Calculations on zvyagintsevite (Pd3Pb) with LDA yield a formation energy from the elements of -0.31 eV/atom. As measured, Pd3Pb (Pm-3m) has a formation enthalpy of -118.4 kJ/mol (high-temperature direct synthesis calorimetry).
Calculations on inverse spinel CoGa2O4 (Imma, No. 74) with GGA-PBEsol yield a formation energy from the elements of -1.56 eV/atom.
With r2SCANh, we obtain for SiS2-type BeCl2 a formation energy from the elements of -1.65 eV/atom. In experiments on it, the formation enthalpy is -117.1 kcal/mol (α', direct combustion of elements).
Calculations on chalcopyrite AgGaTe2 with AM05 yield a formation energy from the elements of -0.25 eV/atom. In experiments on AgGaTe2 (I-42d), the formation enthalpy is -140.2 kJ/mol.
With revPBE+D3, we obtain for C15 YFe2 (Fd-3m, No. 227) a formation energy from the elements of -0.10 eV/atom.
With GGA-PBE, we obtain for LuIr2 (Fd-3m) a formation energy from the elements of -0.79 eV/atom.
With vdW-DF3-opt2, we obtain for L12 ScRh3 a formation energy from the elements of -0.63 eV/atom. Experiment gives ScRh3 (Pm-3m) a formation enthalpy of -206.8 kJ/mol (powder, direct synthesis calorimetry).
With optB88-vdW, we obtain for Th2Se5 (Pbcn) a formation energy from the elements of -1.62 eV/atom.